Ba3Cr2O8 (barium chromate(V)) [R-3m] by RPBE => cell volume per atom 16.9 Å³/atom [experimental value: volume 15.74 Å³/atom (diffraction)]
tetragonal lutetium lithium fluoride by vdW-DF-cx => cell volume per atom 11.7 Å³/atom
B2 IrAl by B3LYP => cell volume per atom 13.7 Å³/atom
B1 ytterbium(II) telluride by vdW-DF3-opt2 => cell volume per atom 30.0 Å³/atom [experimental value: volume 32.31 Å³/atom (diffraction)]